## CdZn2S2Se [P3m1], (0001) in-plane biaxial strain of -1.2%
PBEsol results
length of lattice vector a: 3.885 angstrom
lattice constant c: 9.931 angstrom
mass density: 4.941 g/cm³
mean nearest-neighbour (NN) spacing: 2.380 angstrom
smallest first-neighbour distance of sulfur: 2.320 angstrom
largest S–ligand distance in the first coordination shell: 2.498 angstrom

## KBiSn2O6 [Amm2], -2% uniaxial strain along [010]
PBE results
length of lattice vector a: 8.298 angstrom
unit-cell edge length b: 5.696 angstrom
lattice constant c: 5.962 angstrom
mass density: 6.853 g/cm³
mean nearest-neighbour (NN) spacing: 2.148 angstrom
smallest first-neighbour distance of potassium: 2.848 angstrom

## Rb3CrBr6 [I4/mmm]
PBEsol results
length of lattice vector a: 8.161 angstrom
lattice constant c: 11.69 angstrom
mass density: 3.359 g/cm³
mean nearest-neighbour (NN) spacing: 2.739 angstrom
smallest first-neighbour distance of rubidium: 3.290 angstrom
largest Rb–ligand distance in the first coordination shell: 3.343 angstrom

## ordered Rb0.5K0.5AlF4 [Cmmm]
PBEsol results
length of lattice vector a: 7.191 angstrom
unit-cell edge length b: 7.191 angstrom
lattice constant c: 6.240 angstrom
mass density: 3.402 g/cm³
mean nearest-neighbour (NN) spacing: 1.979 angstrom

## YNi4As2 [P42/mnm]
PBE results
length of lattice vector a: 7.237 angstrom
lattice constant c: 3.779 angstrom

## LaRhGe3 [I4mm], (110) in-plane biaxial strain of -1.2%
r2SCAN results
length of lattice vector a: 4.435 angstrom
lattice constant c: 9.958 angstrom
mass density: 7.796 g/cm³
mean nearest-neighbour (NN) spacing: 2.576 angstrom
smallest first-neighbour distance of germanium: 2.396 angstrom
largest Ge–ligand distance in the first coordination shell: 2.713 angstrom
lab value: unstrained LaRhGe3 (I4mm): a = 4.42, c = 10.046 Å (300 K, neutron powder diffraction)

## ordered Ta0.5Nb0.5P [P-6m2], (0001) in-plane biaxial strain of +1.5%
PBEsol results
length of lattice vector a: 3.338 angstrom
lattice constant c: 6.569 angstrom
mass density: 8.797 g/cm³
mean nearest-neighbour (NN) spacing: 2.531 angstrom
smallest first-neighbour distance of niobium: 2.530 angstrom
largest Nb–ligand distance in the first coordination shell: 2.530 angstrom

## HfSiO4 [Cmmm], +1.5% uniaxial strain along [001]
PBE results
length of lattice vector a: 6.324 angstrom
unit-cell edge length b: 6.555 angstrom
lattice constant c: 3.016 angstrom
mass density: 7.188 g/cm³
mean nearest-neighbour (NN) spacing: 1.864 angstrom
smallest first-neighbour distance of hafnium: 2.052 angstrom
lab value: unstrained HfSiO4 (hafnon (zircon type), I41/amd): density 6.97 g/cm³